LaPdNiSb2 in P4/nmm / vdW-DF2 / D(E) averaged from about 0.4 eV below to about 0.4 eV above E_F: 0.461 states/eV per atom
Ca5SrSe6 in P-62m, hexagonal / DFT-HSE06 / E_mix (ref. CaSe and SrSe, both P63/mmc): 6.401 meV per atom
CaAgTeF in P4/nmm / DFT-r2SCAN / a: 4.152 Å / unit cell dimension c: 9.678 Å / volumetric mass density: 5.862 g/cm^3 / mean distance to the closest neighbouring atom: 2.654 Å / average bond length from Ag to its 8 closest atoms: 2.919 Å
HfAl3 in Fmmm / DFT (LDA) / D(E) averaged from about 0.4 eV below to about 0.4 eV above E_F: 0.351 states/eV per atom
LiInF3 in P-1 / DFT-HSE06 / calculated E_g (direct): 4.910 eV / reciprocal of the direction-averaged inverse hole effective mass: 1.465 m0
NiRh4Ir4, film, in (110) orientation,, thickness ≈ 11 Å, indices referred to the ordered cell / HISS / calculated bandgap energy: 0.00 eV
Cu2HgGeS3Se in Cm / DFT-r2SCAN / a: 7.896 Å / unit-cell edge length b: 7.879 Å / unit cell dimension c: 6.592 Å
MoSSe in P3m1, trigonal / RS-DDH / calculated largest gap near E_F: 0.963 eV / calculated energy gap between occupied and unoccupied states: 0.963 eV; vs experiment: MoSSe (Janus 1H monolayer, P3m1): optical gap 1.75 eV (monolayer, 77 K, photoluminescence)
LaSF in P-6m2, (11-20) surface, 4.1 Å film / DFT-HSE06 / calculated E_g (direct): 2.688 eV; vs experiment: bulk LaSF (P4/nmm): band gap 2.71 eV (powder, diffuse reflectance)
Zn2Pd9Pt in P4/mmm, tetragonal, Ni_Pd defect (site 1 of 4), sublattice concentration 1/36 / DFT-r2SCAN / a: 3.878 Å / unit cell dimension c: 11.65 Å / average distance from the dopant site to its 12 nearest neighbors: 2.728 Å / change in cell volume per atom: -0.374 %
CaScAu4Al2 in R-3m, Si substituting for Al, 1 in 8 / DFT-HSE06 / D(E) averaged from about 0.4 eV below to about 0.4 eV above E_F: 0.326 states/eV per atom
(010)-oriented Tl3Cs2Cl5 surface in C2/m, monoclinic, 9.1 Å thick / DFT-PBEsol / ionization energy: 4.98 eV
InSbTe3 in Pnma, orthorhombic, two-dimensional (2D) nanosheet, 2 layers thick / r2SCAN+D3(BJ) / conduction band minimum below the vacuum level: 4.38 eV
alpha-PbO2-type tin(IV) oxide in Pbcn, orthorhombic, Lu_Sn defect, 12.5% Lu-doped / TASK / net magnetic moment of the simulation cell (spin only): 1 Bohr magnetons / largest local magnetic moment (spin contribution): 0.162 Bohr magnetons
(110)-oriented Au4Ni surface in I4/m, tetragonal, 8.9 Å thick / DFT-PBEsol / WF: 5.20 eV
Al2SbBi, film, in (110) orientation,, slab thickness of about 9 Å / DFT-HSE06 / calculated bandgap energy: 1.05 eV
Zr2Hf2MgN5 in Cm, monoclinic / AM05 / calculated bandgap energy: 0.00 eV
Bi3Mg4Rb in P4/mmm, tetragonal, neutral V_Rb defect, 32-atom supercell, elemental reference states / DFT-HSE06 (remark: doubtful: it includes the strain energy of another functional's geometry) / E_f: 2.49 eV
PtMn3S8 in R-3m, rhombohedral, two-dimensional (2D) nanosheet, 1L nanosheet / r2SCAN+rVV10 / ionization energy: 6.21 eV
HfMoSb4 in Cm / DFT-HSE06 / calculated energy gap between occupied and unoccupied states: 0.000 eV
PdPt2Sr4 in R-3m, rhombohedral / DFT-HSE06 / mean atomic volume: 28.8 Å³/atom
(110)-oriented AlWTi2 surface in Fm-3m, cubic, 8.9 Å thick / DFT-HSE06 / WF: 4.65 eV
ZnCd3S3Se in Cm, monoclinic / Stillinger-Weber (force field) / wavenumber of the lowest-lying optical phonon at the Brillouin zone centre (negative if imaginary): 91.15 cm-1
(001)-oriented lanthanum scandium oxide surface in P21/m, monoclinic, 19.2 Å thick / DFT-PBEsol / conduction band minimum below the vacuum level: 1.87 eV
(10-10)-oriented Bi2ScCa surface in R-3m, rhombohedral, 12.2 Å thick / WC (remark: doubtful) / D(E) averaged from about 0.2 eV below to about 0.2 eV above E_F: 0.334 states/eV per atom
SrBa in P63/mmc, hexagonal, neutral V_Ba defect, 36-atom supercell, Ba-rich conditions / PET-OMAD-S (machine-learned potential) / E_f: 0.85 eV
Zr5HfN6 in P-6m2, hexagonal, neutral V_Hf defect, calculated in a cell of 48 atoms / DFT-r2SCAN / D(E) averaged from about 0.4 eV below to about 0.4 eV above E_F: 0.255 states/eV per atom
In7P6As in Imm2, orthorhombic, Si_In defect (site 3 of 4), sublattice concentration 1/14 / DFT-HSE06 / calculated largest gap near E_F: 1.109 eV / calculated energy gap between occupied and unoccupied states: 0.000 eV
(11-20)-oriented Rh4TiMg3 surface in R-3m, rhombohedral, 8.7 Å thick / DFT-HSE06 (remark: doubtful: it includes the strain energy of another functional's geometry) / specific surface energy: 1.81 J/m²
La2AsTe in P4/mmm / DFT-r2SCAN / a: 4.491 Å / unit cell dimension c: 6.340 Å
(10-10)-oriented PtScMg surface in P-62m, hexagonal, 18.4 Å thick / HSE03 / WF: 3.41 eV
(100)-oriented Al5ZrSc2 surface in I4/mmm, tetragonal, 4.1 Å thick / DFT-HSE06 / D(E) averaged from about 0.2 eV below to about 0.2 eV above E_F: 0.460 states/eV per atom